Simulation summary

Formula; Symmetry; System; experimental value; Functional; Remark; Theoretical minimum vertical gap between the valence and conduction bands [eV]
In4Se3; Pnnm; -; band gap 0.65 eV; r2SCAN0; -; 1.69
InSb2S4Cl; C2/m; structure relaxed with r2SCAN+rVV10; band gap 1.8 eV (UV-vis diffuse reflectance); HSE; -; 2.25
FeNdO3 perovskite; -; -; optical gap 2.06 eV (orthorhombic); BLYP; 4f levels left out; 0.59
B2S3-I; -; -; -; RPBE; it relaxed far from the starting structure; 2.72
cubic double perovskite WZnBa2O6; -; based on the r2SCAN crystal structure; -; G0W0@r2SCAN; -; 4.93
KF; Fm-3m; on the r2SCAN structure; band gap 10.7 eV (rocksalt); mBJ; -; 10.34
InBr; Cmcm; -; smallest direct gap 2.33 eV (2 K, polarised reflection); LAK; -; 2.22
CsB3O5; P212121; based on the r2SCAN crystal structure; optical gap 7.42 eV (absorption edge); DD-r2SCANH with spin-orbit coupling; -; 9.72
tetragonal BiOI; P4/nmm; -; smallest direct gap 1.94 eV (298 K, optical absorption); HSE06, corrected for spin-orbit coupling; -; 2.06
scheelite-type CaMoO4; I41/a; on the r2SCAN structure; band gap 4.5 eV (tetragonal scheelite, single crystal, optical absorption); G0W0@r2SCAN; -; 5.71
perovskite ZrBaS3; -; structure relaxed with r2SCAN+rVV10; band gap 1.7 eV (distorted perovskite, powder, photoluminescence and diffuse reflectance); GLLB-SC; -; 2.27
diamond (C); -; -; smallest direct gap 7.3 eV (diamond, 298 K); r2SCANh; -; 6.69